When monoclinic RbGeF2Cl(010) surface (space group P21/m) (t_film = 9.0 Å) is calculated with r²SCAN-L, the E_vac − E_CBM is 2.09 eV.
When the neutral Cu interstitial (Cu_i) in monoclinic ordered Mg0.2Zn0.8S0.6Te0.4 (space group Cm) (30-atom supercell) is calculated with hybrid DFT (HSE06), the calculated largest energy gap near the Fermi level is 0.931 eV and the calculated energy of the lowest unoccupied state relative to the highest occupied state is 0.000 eV.
When a neutral Pt vacancy (V_Pt) (site 4 of 5) in tetragonal PdPt14Mn (space group P4/mmm) (32-atom supercell) is calculated with HISS, the density of states within about 0.4 eV of the Fermi energy is 0.505 states/eV per atom, the electron spin polarization in an energy window around EF is -42.46 % and the maximum atom-resolved spin moment is 4.425 μB.
When Ge replacing Sn (Ge_Sn) in chalcopyrite-type SnZnP2 (1-in-10 replacement) is calculated with HSE12s+SOC, the calculated largest energy gap near the Fermi level is 1.800 eV and the calculated energy of the lowest unoccupied state relative to the highest occupied state is 1.800 eV. As measured, undoped SnZnP2 (I-42d) has a band gap of 1.45 eV (298 K).
We ran SevenNet-l3i5 (machine-learned potential) on Ge replacing As (Ge_As) (next to 2 B) in orthorhombic GaInBAs3 (space group Imm2) (1-in-15 replacement) and found that its substitutional energy is 0.34 eV.
When tetragonal MnAuCs2Br6(100) surface (space group I4/mmm) (t_film = 11.6 Å) is calculated with DFT (PBEsol), the E_vac − E_CBM is 5.14 eV.
We ran DFT (r2SCAN) on trigonal Ga2Cu3NiHf2(11-20) surface (space group P3m1) (t_film = 6.2 Å) and found that its vacuum work function is 4.81 eV.
When a (100)-cut slab of Bi2In3Ba2 (≈12-Å-thick layer with the outermost Bi substituted by Pb, indices in the ordered crystal's lattice basis) is calculated with DFT (PBEsol), the calculated band gap Eg is 0.00 eV.
We ran DFT (LDA) on C11b PdTi2 and found that its density of states within about 0.4 eV of the Fermi energy is 0.814 states/eV per atom.
We ran DFT (r2SCAN) on tetragonal Ni3Pt2Fe2 (space group I4/mmm) and found that its net magnetic moment μ is 1.24 Bohr magnetons per atom.
We ran MACE-MPA-0 (machine-learned potential) on Sr2PbSn3Se9 (space group C2) and found that its Γ-point frequency of the computational cell's topmost phonon branch is 163.2 1/cm and its ΔH_mix relative to PbSnSe3 (Amm2) and SrSnSe3 (Amm2) is 0.564 meV/atom.
We ran AM05 on a (110)-cut slab of NbTaSi (thickness ≈ 9 Å, indexed as {112} in the underlying tetragonal cell, W substituted for the outermost Ta) and found that its vacuum work function is 3.84 eV.
When trigonal Pd3MnMg2 (space group P-3m1) is calculated with SevenNet-l3i5 (machine-learned potential) (remark: not the ground state), the incompressibility is 106 GPa.
When B substituting for C (site 6 of 6) in HfNb7Al2C6 (space group P3m1) (4.17% B) is calculated with DFT (r2SCAN), the lattice parameter a is 3.154 Å, the length of lattice vector c is 24.43 Å, the mean dopant–neighbour distance over the 6 closest atoms is 2.272 Å and the change in average atomic volume is 0.150 %.
We ran DFT (PBEsol) on a neutral O vacancy (V_O) (3-fold site) in rhombohedral MnBaS2O8 (space group R-3) (36-atom supercell, referenced to the pure elements) and found that its formation energy is 2.88 eV.
We ran DFT (r2SCAN) on rhombohedral Co2Fe2Mn3 (space group R-3m) and found that its formation energy is 0.54 eV/atom.
When Cd replacing Ca (Cd_Ca) in orthorhombic In4Ni2MgCa (space group Amm2) (1-in-4 replacement) is calculated with r²SCAN+rVV10, the substitutional energy is 1.61 eV.
We ran SOGGA on As replacing In (As_In) in trigonal InSb (space group P3m1) (1-in-18 replacement) and found that its calculated energy of the lowest unoccupied state relative to the highest occupied state is 0.000 eV.
We ran optB88-vdW on Lu replacing Y (Lu_Y) (site 2 of 2) in rhombohedral ZrY2CaO6 (space group R3) (1-in-8 replacement) (remark: doubtful: it includes the strain energy of another functional's geometry) and found that its substitutional energy is 0.25 eV.
We ran SG4 on tetragonal AlGaAu2Ba (space group I-4m2) (remark: doubtful: it includes the strain energy of another functional's geometry) and found that its formation energy is -0.55 eV/atom.
When rhombohedral NbCrCN(11-20) surface (space group R3m) (t_film = 4.6 Å) is calculated with HSE12s, the net magnetic moment μ is 0.60 Bohr magnetons per atom.
We ran hybrid DFT (HSE06) on the (100) surface of Ni5Ge (space group Cmmm) (5.3 Å film) (remark: doubtful: it includes the strain energy of another functional's geometry) and found that its specific surface energy is 1.68 J m-2.
We ran DFT (PBEsol) on a neutral In vacancy (V_In) in rhombohedral ordered In0.25Al0.75P0.75As0.25 (space group R3m) (32-atom supercell, referenced to the pure elements) (remark: doubtful) and found that its formation energy is 3.76 eV.
When BeCd4SeS4 (space group P1) is calculated with DFT (PBEsol), the hole conductivity effective mass (directional harmonic mean) is 0.315 m_e, the VRH shear modulus G is 22.34 GPa, the Hill Young's modulus EH is 60.12 GPa, the Γ-point frequency of the computational cell's topmost phonon branch is 510.9 1/cm, the ΔH_mix relative to BeCd4Se5 (I-4) and BeCd4S5 (I-4) is 2.517 meV/atom and the Poisson's ratio from the Hill-averaged bulk and shear moduli is 0.345.
When W substituting for Si in tetragonal SiS2 (space group I-42d) (1 in 8) is calculated with DFT (PBEsol), the strong-absorption edge at α = 10 × 10⁴ cm⁻¹ is 2.483 eV, the reflectance at 589 nm is 25.43 %, the index of refraction n for 589 nm light is 3.018, the absorption index k at 589 nm is 0.213, the index of refraction n for 193 nm light is 2.263 and the absorption index k at 193 nm is 1.953.
We ran DFT (r2SCAN) on tetragonal PdRhFe(100) surface (space group P4/nmm) (t_film = 6.7 Å) (remark: doubtful: it includes the strain energy of another functional's geometry) and found that its specific surface energy is 1.99 J m-2.
We ran PET-OMat-S (machine-learned potential) on monoclinic ordered Al1.5Ga2.5C3 (space group Pm) and found that its average volume per atom is 12.3 A^3/atom.
When Mn replacing Mo (Mn_Mo) in A15 SnMo3 (1-in-24 replacement) is calculated with DFT (r2SCAN), the lattice parameter a is 5.091 Å, the mean dopant–neighbour distance over the 14 closest atoms is 2.958 Å and the change in average atomic volume is -0.141 %.
When Ca2MnWO6 (space group P21/c) is calculated with DFT (r2SCAN) (remark: not the ground state), the maximum atom-resolved spin moment is 4.287 μB. When Ca2MnWO6 (P21/c) is measured, the ordered moment is 4.91 μB (for Mn, 1.9 K, neutron powder diffraction).
We ran DFT (r2SCAN) on orthorhombic ordered Rb0.5Na0.5Mg0.75Cd0.25Bi (space group Fmm2) and found that its mean interatomic distance between cadmium and its 4 nearest neighbouring atoms is 3.036 Å.
When YCuSe2 (space group P2/m) is calculated with WC, the hole conductivity effective mass (directional harmonic mean) is 0.339 m_e.
When TaNbRu4Co2 (space group Pmm2) is calculated with DFT (PBEsol), the density of states within about 0.4 eV of the Fermi energy is 1.111 states/eV per atom.